DFT results

TaSiAs (space group P4/nmm) by r2SCAN meta-GGA -> shear elastic modulus 110 GPa, tensile modulus 271 GPa
MgPt2Ru2IrO12 (space group Cmmm) by r2SCAN meta-GGA -> shear elastic modulus 94 GPa, tensile modulus 250 GPa
CeSmN2 (space group R-3m) by DFT (PBEsol) -> shear elastic modulus 93 GPa, tensile modulus 235 GPa
ZrPtGa (space group P-62c) by r2SCAN meta-GGA -> shear elastic modulus 81 GPa, tensile modulus 210 GPa
CaAuAs (space group P63/mmc) by r2SCAN meta-GGA -> shear elastic modulus 32 GPa, tensile modulus 84 GPa
NaTi4Ta5C8Sb2 (space group R-3m) by r2SCAN meta-GGA -> shear elastic modulus 98 GPa, tensile modulus 249 GPa
Ir2PtGe7 (space group I4/mmm) by r2SCAN meta-GGA -> shear elastic modulus 57 GPa, tensile modulus 150 GPa
Lu3TiO6 (space group R-3) by r2SCAN+U -> shear elastic modulus 58 GPa, tensile modulus 157 GPa
Ag2CuAl2V3O12 (space group C2/c) by r2SCAN+rVV10 -> shear elastic modulus 39 GPa, tensile modulus 105 GPa
MoPt3 (space group C2/m) by r2SCAN meta-GGA -> shear elastic modulus 124 GPa, tensile modulus 325 GPa
perovskite barium zirconium sulfide (space group Pnma) by r2SCAN+rVV10 -> shear elastic modulus 37 GPa, tensile modulus 95 GPa; vs lab value: Young's modulus = 84.2 GPa (single crystal, nanoindentation)
CuAlF6 (space group R-3) by r2SCAN+rVV10 -> shear elastic modulus 61 GPa, tensile modulus 139 GPa
kyanite (Al2SiO5) by r2SCAN meta-GGA -> shear elastic modulus 134 GPa, tensile modulus 326 GPa; vs lab value: shear modulus = 96.6 GPa (kyanite, 298 K); Al2SiO5 (sillimanite, Pnma): Young's modulus = 235.9 GPa
Cu2TiCl6 (space group P-1) by r2SCAN+rVV10 -> shear elastic modulus 15 GPa, tensile modulus 38 GPa
Cs2Hf11TaTe8 (space group Cmmm) by r2SCAN+rVV10 -> shear elastic modulus 28 GPa, tensile modulus 69 GPa
Bi2MgO6 (magnesium bismuthate) (space group P321) by r2SCAN meta-GGA -> shear elastic modulus 77 GPa, tensile modulus 197 GPa